Computed values

Task: estimate the HSE06+D3(BJ) result for neutral V_Ti in ordered Zr0.5Ti0.5Te2 (P2/m, no. 10) (48-atom host supercell).
Answer: D(E) averaged from about 0.4 eV below to about 0.4 eV above E_F 0.268 states/eV per atom

Task: estimate the DFT-PBEsol result for neutral V_Hf in HfTiN (P3m1, no. 156) (27-atom host supercell).
Answer: D(E) averaged from about 0.4 eV below to about 0.4 eV above E_F 0.764 states/eV per atom

Task: estimate the r2SCAN-L result for Cd_Ga in Y2Zn4GaAl3 (P-4m2, no. 115) (1 out of 4).
Answer: D(E) averaged from about 0.4 eV below to about 0.4 eV above E_F 0.272 states/eV per atom

Measurements on PuBi (Fm-3m) find an ordered moment of 0.5 μB (for Pu).
Q: What does DFT-r2SCAN give for PuBi (Fm-3m, no. 225) (remark: not the ground state)?
A: The D(E) averaged from about 0.4 eV below to about 0.4 eV above E_F is 1.918 states/eV per atom, the spin polarisation near the Fermi level is 88.25 % and the highest spin moment of any atom is 5.073 Bohr magnetons.

Task: estimate the DFT-HSE06 result for Ru_Hf in NaCl-type HfC (1 out of 16).
Answer: D(E) averaged from about 0.4 eV below to about 0.4 eV above E_F 0.244 states/eV per atom

Q: What does DFT-HSE06 give for a neutral Pd vacancy (site 3 of 5) in WMnPd14 (P4/mmm) (32-atom cell)?
A: The D(E) averaged from about 0.4 eV below to about 0.4 eV above E_F is 0.606 states/eV per atom, the spin polarisation near the Fermi level is -13.47 %, the total spin moment m_s of the cell is 9.666 Bohr magnetons and the highest spin moment of any atom is 4.466 Bohr magnetons.

Q: What does DFT-r2SCAN give for neutral C_i in Sc2VPt9 (P4/mmm, no. 123) (24-atom host supercell)?
A: The D(E) averaged from about 0.4 eV below to about 0.4 eV above E_F is 0.528 states/eV per atom, the spin polarisation near the Fermi level is 26.17 % and the highest spin moment of any atom is 1.155 Bohr magnetons.

Task: estimate the DFT-HSE06 result for Cr_Pt in fluorite-type PtSn2 (1 out of 8).
Answer: D(E) averaged from about 0.4 eV below to about 0.4 eV above E_F 0.257 states/eV per atom, total spin moment m_s of the cell 3.603 Bohr magnetons and highest spin moment of any atom 3.703 Bohr magnetons

Task: estimate the DFT-PBEsol result for Co_Pd in a sheet of FePd2O6 (1 out of 8).
Answer: D(E) averaged from about 0.4 eV below to about 0.4 eV above E_F 0.399 states/eV per atom, spin polarisation near the Fermi level -94.67 %, total spin moment m_s of the cell 9 Bohr magnetons and highest spin moment of any atom 1.754 Bohr magnetons

Q: What does DFT-HSE06 give for Si_Ga (site 2 of 4) in Sr3Ga8 (C2/m, no. 12) (1 out of 24)?
A: The D(E) averaged from about 0.4 eV below to about 0.4 eV above E_F is 0.278 states/eV per atom.

Task: estimate the DFT-PBEsol result for a neutral N vacancy in Ti6N2O (P-31m) (27-atom cell).
Answer: D(E) averaged from about 0.4 eV below to about 0.4 eV above E_F 0.752 states/eV per atom

Q: What does DFT-PBEsol give for Fe2Co5Ni3 (P3m1, no. 156)?
A: The D(E) averaged from about 0.4 eV below to about 0.4 eV above E_F is 1.350 states/eV per atom, the spin polarisation near the Fermi level is -27.33 % and the highest spin moment of any atom is 2.154 Bohr magnetons.

Task: estimate the DFT-HSE06 result for ZrCoNiIn (F-43m).
Answer: D(E) averaged from about 0.4 eV below to about 0.4 eV above E_F 0.151 states/eV per atom, spin polarisation near the Fermi level 79.02 % and highest spin moment of any atom 1.802 Bohr magnetons

Q: What does OFR2 give for a neutral Mg vacancy (next to 8 Mg) in Mg5Sc3 (I4/mmm) (32-atom cell)?
A: The D(E) averaged from about 0.4 eV below to about 0.4 eV above E_F is 0.919 states/eV per atom.

Q: What does r2SCAN+D3(BJ) give for Zr4CO (Pnc2)?
A: The D(E) averaged from about 0.4 eV below to about 0.4 eV above E_F is 0.680 states/eV per atom.

Task: estimate the DFT-HSE06 result for Ag_Cu in Zr2CuP (Amm2, no. 38) (1 out of 7).
Answer: D(E) averaged from about 0.4 eV below to about 0.4 eV above E_F 0.446 states/eV per atom

Task: estimate the DFT-r2SCAN result for a neutral In vacancy in ScCoCuIn (F-43m) (32-atom cell).
Answer: D(E) averaged from about 0.4 eV below to about 0.4 eV above E_F 0.423 states/eV per atom, spin polarisation near the Fermi level 7.34 %, total spin moment m_s of the cell 11.71 Bohr magnetons and highest spin moment of any atom 1.698 Bohr magnetons

Q: What does DFT-r2SCAN give for Hf3AlC2 MAX phase?
A: The D(E) averaged from about 0.4 eV below to about 0.4 eV above E_F is 0.229 states/eV per atom.

Task: estimate the HISS result for neutral V_W (site 2 of 3) in TaW3Mo3N7 (Cm, no. 8) (42-atom host supercell).
Answer: D(E) averaged from about 0.4 eV below to about 0.4 eV above E_F 0.338 states/eV per atom

Q: What does BLYP give for Pd2AuZn6 (P-62m)?
A: The D(E) averaged from about 0.4 eV below to about 0.4 eV above E_F is 0.328 states/eV per atom.

Q: What does BLYP give for As_Nb in Nb2C (P-3m1, no. 164) (1 out of 18)?
A: The D(E) averaged from about 0.4 eV below to about 0.4 eV above E_F is 0.453 states/eV per atom.

Q: What does DFT-PBEsol give for neutral N_i in ordered PdIn0.75Al0.25 (R3, no. 146) (32-atom host supercell) (remark: doubtful)?
A: The D(E) averaged from about 0.4 eV below to about 0.4 eV above E_F is 0.265 states/eV per atom.

Task: estimate the DFT-PBEsol result for neutral He_i in TiMn2 (Fd-3m, no. 227) (24-atom host supercell).
Answer: D(E) averaged from about 0.4 eV below to about 0.4 eV above E_F 1.303 states/eV per atom, total spin moment m_s of the cell 0.000 Bohr magnetons and highest spin moment of any atom 0.000 Bohr magnetons

Q: What does DFT-r2SCAN give for Rb substituting for Ba (site 1 of 2) in 9R-BaRuO3 (R-3m) (16.7% Rb)?
A: The D(E) averaged from about 0.4 eV below to about 0.4 eV above E_F is 0.551 states/eV per atom.